DFT results

| crystal | space group | case | method | remark | net moment [μB per atom] | measured |
|---|---|---|---|---|---|---|
| Hf5FeS6 | P-31m | - | GGA-PBEsol | not the ground state | 0.30 | - |
| K2FeGeTe4 | I-42m | +0.5% uniaxial strain along [001] | r2SCAN meta-GGA | - | 0.50 | - |
| MnCu | P4/mmm | - | r2SCAN meta-GGA | - | 0.00 | - |
| tetragonal Co₂GeRuSi₂ | P4mm, no. 99 | - | r2SCAN meta-GGA | - | 0.30 | - |
| tetragonal Co₂CrTe₄ | P-42m, no. 111 | - | vdW-DF-cx | not the ground state | 0.26 | - |
| tetragonal Al₂FeMn | P4/mmm, no. 123 | +1% (100) biaxial strain | HSE06 hybrid DFT | - | 1.47 | unstrained Al2FeMn (alloy, Pm-3m): saturation moment per atom = 0.44 μB (2 K, SQUID) |
| rhombohedral CaF₆Rh | R-3, no. 148 | - | HSE06 hybrid DFT | doubtful: it relaxed to a cell whose proportions differ from the given one's by over 8% | 0.12 | - |
| tetragonal Ba₂O₄V | I4/mmm, no. 139 | (100) plane strained biaxially by +3%, remaining dimensions unchanged | GGA-PBEsol | - | 0.11 | - |
| orthorhombic FePd | Fddd, no. 70 | - | GGA-PBEsol | - | 1.63 | Fe0.5Pd0.5 (alloy, Fm-3m): saturation moment per atom = 1.586 μB |
| MnPdNi2 | P4/mmm | - | r2SCAN-L | - | 1.32 | - |
| tetragonal Co₂GeNiSi₂ | P4mm, no. 99 | - | LDA+SOC | - | 0.05 | - |
| CsTbS2 | P63/mmc | - | HISS | - | 1.50 | - |
| Mg3NiO4 | Pm-3m | +3% uniaxial strain along [110] | SCAN+rVV10 | - | 0.00 | - |
| tetragonal CoMn₃Ni₂ | P4/mmm, no. 123 | - | r2SCAN meta-GGA | - | 2.33 | - |
| trigonal Te₂V | P-3m1, no. 164 | - | HSE06 hybrid DFT | - | 0.48 | - |
| cubic MnPd₇ | Fm-3m, no. 225 | lattice parameters set to MnFe₇ values | r2SCAN meta-GGA | doubtful: two programs disagree under PBEsol | 0.74 | - |
| tetragonal O₄SnV | I4₁md, no. 109 | - | r2SCAN meta-GGA | - | 0.17 | - |
| tetragonal CaGd₂InS | P4/mmm, no. 123 | - | MS0 | not the ground state | 2.99 | - |
| hexagonal CuP₂Sc₆ | P-62m, no. 189 | - | GGA-PBEsol | - | 0.10 | - |
| rhombohedral Co₃GeSr₂ | R-3m, no. 166 | - | PBEsol+SOC | - | 0.36 | - |
| Co3PtN | Pm-3m | +2% biaxial strain in the (001) plane | r2SCAN meta-GGA | - | 1.13 | - |
| cubic CrMoTi₂ | Fm-3m, no. 225 | - | r2SCAN meta-GGA | not the ground state; doubtful: two programs disagree under PBEsol | 0.84 | - |
| orthorhombic Fe₆GeNi₃Si₂ | Imm2, no. 44 | - | MS1 | - | 1.30 | - |
| CoNiAg | Imm2 | on the lattice of CoNiCu | r2SCAN meta-GGA | - | 0.81 | - |
| CoPdAgIn | Pmmm | - | rMS-RPBEl | - | 0.43 | - |
| Fe5Pb | P-3m1 | - | SOGGA11 | - | 1.99 | - |
| B20 MnSi | - | +1.5% (001) biaxial strain | v2-sregTM | - | 0.50 | unstrained MnSi (B20, P213): saturation moment per atom = 0.2 μB (spontaneous moment per Mn; helimagnetic in zero field) |
| orthorhombic B₂Co₃Fe | Fmm2, no. 42 | - | GGA-PBEsol | - | 0.82 | - |
| cubic AsMnRu₂ | Fm-3m, no. 225 | - | WC | - | 0.98 | - |
| cubic CMn₃Zn | Pm-3m, no. 221 | - | r2SCAN meta-GGA | - | 1.96 | saturation moment per atom = 0.942 μB (cubic perovskite, ferromagnetic cubic phase, extrapolated from 231 K) |
| tetragonal GeMn₂Pt | P4/mmm, no. 123 | - | GGA-PBEsol | - | 1.24 | - |
| L10 FeNi | P4/mmm, no. 123 | +1% (110) biaxial strain | vdW-DF2 | - | 1.62 | unstrained Fe0.5Ni0.5 (alloy, Fm-3m): saturation moment per atom = 1.65 μB (magnetisation) |